Formula & Symmetry & System & Functional & Result & expt. \\
\hline
CrSBr (chromium sulfur bromide) & No. 59 & +0.8% [001] uniaxial strain & rSCAN & max. atomic spin moment ms 2.876 Bohr magnetons & unstrained CrSBr (orthorhombic FeOCl-type, Pmmn): ordered moment = 3.09 μB (for Cr, 1.8 K, neutron powder diffraction) \\
cubic CsPbF3 & Pm-3m & - & PBE+D3(BJ) & Hill-averaged shear modulus GH 17.83 GPa; Hill-averaged Young's modulus 46.70 GPa; elastic constant C11 86.11 GPa; elastic constant C12 18.30 GPa; elastic constant C44 11.25 GPa & - \\
Sc3YB2N6 & No. 8 & - & MACE-MPA-0 (machine-learned potential) & mean atomic volume 15.0 Å³/atom & - \\
MgInAlO4 (magnesium indium aluminum oxide) & No. 74 & biaxial ε∥ = -1.5%, (001) plane & r²SCAN & first-shell Al bond distance (max.) 1.968 Å; ε⊥ (normal to the (001) plane) 1.464 % & - \\